First-principles data

tetragonal Mo3 Si1 (I4̄2m) by DFT (r2SCAN) => enthalpy of formation -0.23 eV/atom [observed: Mo3 Si1 (Pm-3n): formation enthalpy -125.2 kJ/mol (298 K, combustion calorimetry)]
tetragonal C3 Nb2 Zr1 (P4/nmm), spin-orbit: if heavy by isotropic Eliashberg theory in r2SCAN => isotropic Eliashberg Tc 15.1 K
orthorhombic Sb1 Ta1 Ti2 (Ama2) by r2SCAN+rVV10 => mass density 9.31 g/cm3, energy above the lowest-energy combination of other phases 78 meV/atom, cohesive energy 5.59 eV/atom, D(EF) 0.87 per eV per atom
tetragonal ordered Ge₀.₇₅Si₀.₂₅O₂ (P4̄) by DFT (r2SCAN) => mass density 3.32 g/cm3, energy above the lowest-energy combination of other phases 76 meV/atom, cohesive energy 5.26 eV/atom
MgCN2 (R-3m) by r2SCANh => ε_inf 3.16, lowest optical phonon frequency at Γ 260 1/cm, highest Γ-point phonon frequency including LO–TO splitting 2312 1/cm
cubic Bi4 Cu3 La3 (I4̄3d), temperature: 300, bands: hse06, carriers: holes, doping: 19 by strained cells' stresses (r2SCAN+rVV10) => longitudinal elastic stiffness given to AMSET 134 GPa
β-MoSi2 (P6222), (0001) surface by DFT (r2SCAN) => specific surface energy 2.12 J/m2
TiRu4BeSi2 (I41/amd) by DFT (r2SCAN) => mass density 8.68 g/cm3, energy above the lowest-energy combination of other phases 5 meV/atom, cohesive energy 6.13 eV/atom, D(EF) 0.43 per eV per atom